Computed values

Sc2InN3 (I4/mmm), +1.5% biaxial strain in the (001) plane by PET-OMat-S (machine-learned potential) -> mean atomic volume 12.3 Å³ per atom
B2 CdLa by PBEsol -> mean atomic volume 28.7 Å³ per atom [measured: volume = 29.66 Å³/atom (diffraction)]
rock-salt CdTe (Fm-3m) by LDA -> mean atomic volume 25.9 Å³ per atom [measured: CdTe (F-43m): volume = 34.01 Å³/atom (diffraction)]
AlB2N3 (I-4m2), +0.5% biaxial strain in the (100) plane by LDA -> mean atomic volume 7.2 Å³ per atom
hexagonal diamond Si (P63/mmc), +1.6% uniaxial strain along [11-20] by PET-OMAD-S (machine-learned potential) -> mean atomic volume 20.2 Å³ per atom [measured: unstrained Si (Fd-3m): volume = 20.02 Å³/atom (diffraction)]
wurtzite ZnS (P63mc), -2% biaxial strain in the (0001) plane by CHGNet 0.3.0 (machine-learned potential) -> mean atomic volume 19.8 Å³ per atom [measured: unstrained ZnS (P63mc): volume = 19.81 Å³/atom (diffraction)]
NaCl-type SrSe by PBE -> mean atomic volume 31.1 Å³ per atom [measured: volume = 30.23 Å³/atom (diffraction)]
Cs2NaBiCl6 (Fm-3m) by r2SCAN -> mean atomic volume 32.0 Å³ per atom [measured: volume = 31.87 Å³/atom (298 K, diffraction)]